According to PET-MAD-S 1.6 (machine-learned potential), B2 ScRu has a longitudinal speed of sound in a polycrystal of 5.206 km/s, a transverse speed of sound in a polycrystal of 2.711 km/s and an elastic Debye temperature of 356.1 K.
According to DFT (PBEsol), tetragonal Al2 B1 In1 N4 [P-42m, No. 111] (uniaxially strained by -2% along [001]) has a longitudinal speed of sound in a polycrystal of 8.785 km/s, a transverse speed of sound in a polycrystal of 4.942 km/s and an elastic Debye temperature of 756.4 K.
According to PBEsol+D3(BJ), rock-salt SrO [Fm-3m] has a longitudinal speed of sound in a polycrystal of 6.049 km/s, a transverse speed of sound in a polycrystal of 3.575 km/s and an elastic Debye temperature of 463.2 K. Experimentally, it has a longitudinal speed of sound of 5.77 km/s (rock salt, polycrystal), a transverse speed of sound of 3.43 km/s (rock salt, polycrystal) and a Debye temperature of 438.5 K (rock salt, 296 K, from elastic constants, Hill average of single-crystal elastic constants, ultrasonic pulse).
According to DFT-LDA, alpha-Li2O has a longitudinal speed of sound in a polycrystal of 9.582 km/s, a transverse speed of sound in a polycrystal of 6.036 km/s and an elastic Debye temperature of 1006 K.
At the GFN1-xTB (tight binding) level, cubic Al4 As1 P3 [P-43m, No. 215] shows a longitudinal speed of sound in a polycrystal of 6.629 km/s, a transverse speed of sound in a polycrystal of 3.659 km/s and an elastic Debye temperature of 437.1 K.
At the DFT (PBEsol) level, lonsdaleite Si shows a longitudinal speed of sound in a polycrystal of 8.655 km/s, a transverse speed of sound in a polycrystal of 5.093 km/s and an elastic Debye temperature of 619.0 K. Experiment gives Si (Fd-3m) a transverse speed of sound of 5.33 km/s. Experiment gives Si (diamond structure, Fd-3m) a longitudinal speed of sound of 8433 m/s. Experiment gives Si (phase not stated) a Debye temperature of 658 K (1 to 100 K, calorimetric).
At the PET-OMAD-S (machine-learned potential) level, KTaO3 [Pm-3m] (at 4 GPa) shows a longitudinal speed of sound in a polycrystal of 7.250 km/s, a transverse speed of sound in a polycrystal of 4.180 km/s and an elastic Debye temperature of 596.8 K. Experiment gives KTaO3 (cubic perovskite, Pm-3m) at ambient pressure a Debye temperature of 594 K (from elastic constants).
At the DFT (PBEsol) level, fcc Ti shows a longitudinal speed of sound in a polycrystal of 5.854 km/s, a transverse speed of sound in a polycrystal of 2.789 km/s and an elastic Debye temperature of 366.2 K. As measured, Ti (P63/mmc) has a longitudinal speed of sound of 6.004 km/s (polycrystal, 298 K, ultrasonic) and a transverse speed of sound of 3182 m/s (293 K). As measured, Ti (hexagonal, P63/mmc) has a Debye temperature of 426 K (approximate).
At the PET-OMAD-S (machine-learned potential) level, L12 Pd3Lu shows a longitudinal speed of sound in a polycrystal of 4.452 km/s, a transverse speed of sound in a polycrystal of 2.398 km/s and an elastic Debye temperature of 314.4 K.
According to DFT (PBE), cubic Br3 Cl1 Cu4 [P-43m, No. 215] has a longitudinal speed of sound in a polycrystal of 3.490 km/s, a transverse speed of sound in a polycrystal of 1.562 km/s and an elastic Debye temperature of 185.7 K.
At the DFT (PBEsol) level, RuRh2Al3 [P-3m1] shows a longitudinal speed of sound in a polycrystal of 6.870 km/s, a transverse speed of sound in a polycrystal of 3.937 km/s and an elastic Debye temperature of 552.6 K.
At the DFT (PBEsol) level, monoclinic Ca1 Mg4 Sb4 Sr1 [C2/m, No. 12] shows a longitudinal speed of sound in a polycrystal of 4.352 km/s, a transverse speed of sound in a polycrystal of 2.567 km/s and an elastic Debye temperature of 276.2 K.
According to PET-OMAD-S (machine-learned potential), rock-salt CaO [Fm-3m] has a longitudinal speed of sound in a polycrystal of 7.839 km/s, a transverse speed of sound in a polycrystal of 4.705 km/s and an elastic Debye temperature of 650.2 K. When it is measured, the longitudinal speed of sound is 8.12 km/s (rock salt, polycrystal), the transverse speed of sound is 4.812 km/s (lime, polycrystal, 298 K, 98% dense, ultrasonic interferometry) and the Debye temperature is 671 K (300 K, from elastic constants).
According to DFT-LDA, CsCl-type CsBr [Pm-3m, No. 221] has a longitudinal speed of sound in a polycrystal of 2.748 km/s, a transverse speed of sound in a polycrystal of 1.570 km/s and an elastic Debye temperature of 158.4 K. Measurements on CsBr (Pm-3m) find a longitudinal speed of sound of 2.464 km/s (CsCl structure, polycrystal, derived from elastic constants and density, VRH average), a transverse speed of sound of 1.413 km/s (CsCl type, single crystal, 286 K, Hill average of single-crystal constants, ultrasonic pulse) and a Debye temperature of 149 K (from elastic constants, ultrasonic elastic constants at low temperature).
At the PET-OMAD-S (machine-learned potential) level, rock-salt ZnO [Fm-3m] (at 6 GPa) shows a longitudinal speed of sound in a polycrystal of 6.767 km/s, a transverse speed of sound in a polycrystal of 3.354 km/s and an elastic Debye temperature of 530.6 K. Experimentally, ZnO (P63mc) at ambient pressure has a longitudinal speed of sound of 5.96 km/s (Voigt-Reuss-Hill average of measured elastic constants), a transverse speed of sound of 2.84 km/s (293 K) and a Debye temperature of 419 K (298 K, from elastic constants, sound velocities).
According to DFT (PBEsol), tetragonal Al1 Ga1 Sb2 [P-4m2, No. 115] (under biaxial strain of +1.2% in the (001) plane) has a longitudinal speed of sound in a polycrystal of 4.315 km/s, a transverse speed of sound in a polycrystal of 2.485 km/s and an elastic Debye temperature of 266.9 K.
At the DFT (PBEsol) level, gray tin (Sn) (under biaxial strain of +1.6% in the (110) plane) shows a longitudinal speed of sound in a polycrystal of 3.468 km/s, a transverse speed of sound in a polycrystal of 1.965 km/s and an elastic Debye temperature of 197.6 K. Experimentally, unstrained Sn (I41/amd) has a longitudinal speed of sound of 3.32 km/s (polycrystal, 295 K) and a transverse speed of sound of 1.67 km/s (polycrystal, 295 K). Experimentally, unstrained Sn (gray, Fd-3m) has a Debye temperature of 210 K.
At the PET-OMAD-S (machine-learned potential) level, cubic S1 Te1 W1 [F-43m, No. 216] shows a longitudinal speed of sound in a polycrystal of 3.370 km/s, a transverse speed of sound in a polycrystal of 1.658 km/s and an elastic Debye temperature of 198.4 K.
According to DFT (PBEsol), cubic S1 Sr4 Te3 [Pm-3m, No. 221] has a longitudinal speed of sound in a polycrystal of 3.876 km/s, a transverse speed of sound in a polycrystal of 2.260 km/s and an elastic Debye temperature of 230.3 K.
According to PET-OMat-S (machine-learned potential), cubic Au5 Cd1 [F-43m, No. 216] has a longitudinal speed of sound in a polycrystal of 2.937 km/s, a transverse speed of sound in a polycrystal of 1.066 km/s and an elastic Debye temperature of 133.3 K.
According to DFT (PBE), rock salt CsF [Fm-3m, No. 225] has a longitudinal speed of sound in a polycrystal of 2.754 km/s, a transverse speed of sound in a polycrystal of 1.467 km/s and an elastic Debye temperature of 159.8 K. Experiment gives CsF (Fm-3m) a Debye temperature of 245 K (from measurements near half the Debye temperature).
At the PET-OMAD-S (machine-learned potential) level, half-Heusler ZrNiSn [F-43m, No. 216] shows a longitudinal speed of sound in a polycrystal of 5.228 km/s, a transverse speed of sound in a polycrystal of 2.954 km/s and an elastic Debye temperature of 369.0 K. Experimentally, it has a Debye temperature of 398 K (from elastic constants, speeds of sound).
According to DFT (PBEsol), B2 IrAl [Pm-3m, No. 221] has a longitudinal speed of sound in a polycrystal of 5.426 km/s, a transverse speed of sound in a polycrystal of 2.909 km/s and an elastic Debye temperature of 407.6 K.
At the DFT (PBEsol) level, zinc blende ZnS (uniaxially strained by +1% along [110]) shows a longitudinal speed of sound in a polycrystal of 5.439 km/s, a transverse speed of sound in a polycrystal of 2.865 km/s and an elastic Debye temperature of 356.0 K. When unstrained ZnS (F-43m) is measured, the transverse speed of sound is 2.78 km/s (from the shear modulus and density). When unstrained ZnS (cubic, F-43m) is measured, the Debye temperature is 330 K. When unstrained ZnS (sphalerite, F-43m) is measured, the longitudinal speed of sound is 5.36 km/s.
At the MACE-MPA-0 (machine-learned potential) level, fcc Ir [Fm-3m, No. 225] shows a longitudinal speed of sound in a polycrystal of 5.808 km/s, a transverse speed of sound in a polycrystal of 3.199 km/s and an elastic Debye temperature of 436.9 K. As measured, Ir (Fm-3m) has a longitudinal speed of sound of 5380 m/s (fcc, 293 K), a transverse speed of sound of 3050 m/s (fcc) and a Debye temperature of 425 K (fcc, 0 K).
According to DFT (PBEsol), Pd [Fm-3m] has a longitudinal speed of sound in a polycrystal of 4.776 km/s, a transverse speed of sound in a polycrystal of 2.075 km/s and an elastic Debye temperature of 285.4 K. As measured, it has a longitudinal speed of sound of 4.599 km/s (298 K, quasi-isotropic), a transverse speed of sound of 1900 m/s (fcc) and a Debye temperature of 274 K (fcc).
According to PET-OMAD-S (machine-learned potential), rock salt PbSe (under an applied pressure of 8 GPa) has a longitudinal speed of sound in a polycrystal of 3.549 km/s, a transverse speed of sound in a polycrystal of 1.655 km/s and an elastic Debye temperature of 189.4 K. When PbSe (NaCl type, Fm-3m) at ambient pressure is measured, the longitudinal speed of sound is 3220 m/s and the transverse speed of sound is 1760 m/s. When PbSe (rock salt, Fm-3m) at ambient pressure is measured, the Debye temperature is 153 K (ceramic, calorimetric, low-temperature heat capacity).
According to DFT (PBEsol), rock salt LaAs has a longitudinal speed of sound in a polycrystal of 4.525 km/s, a transverse speed of sound in a polycrystal of 2.603 km/s and an elastic Debye temperature of 281.7 K.
At the DFT (PBEsol) level, cubic Al1 Rh4 Zn3 [Im-3m, No. 229] shows a longitudinal speed of sound in a polycrystal of 5.746 km/s, a transverse speed of sound in a polycrystal of 3.077 km/s and an elastic Debye temperature of 433.6 K.
According to PET-OMAD-S (machine-learned potential), B1 LiCl has a longitudinal speed of sound in a polycrystal of 5.484 km/s, a transverse speed of sound in a polycrystal of 3.283 km/s and an elastic Debye temperature of 427.1 K. When LiCl (Fm-3m) is measured, the longitudinal speed of sound is 5.17 km/s (rock salt, 300 K, Hill average of measured single-crystal constants, ultrasonic pulse), the transverse speed of sound is 3.058 km/s (NaCl structure, polycrystal, derived from elastic constants and density, VRH average) and the Debye temperature is 422 K (calorimetric, low-temperature limit).
At the DFT (PBEsol) level, villiaumite (NaF) shows a longitudinal speed of sound in a polycrystal of 5.747 km/s, a transverse speed of sound in a polycrystal of 3.383 km/s and an elastic Debye temperature of 482.3 K. In experiments on it, the longitudinal speed of sound is 5.666 km/s (isotropic speed), the transverse speed of sound is 3.33 km/s (isotropic speed) and the Debye temperature is 492 K (NaCl structure, from elastic constants, near 0 K).
According to PET-OMAD-S (machine-learned potential), cubic Al1 Cu2 Li1 [Fm-3m, No. 225] (lattice fixed to that of LiAg2Al) has a longitudinal speed of sound in a polycrystal of 3.797 km/s, a transverse speed of sound in a polycrystal of 2.250 km/s and an elastic Debye temperature of 299.7 K.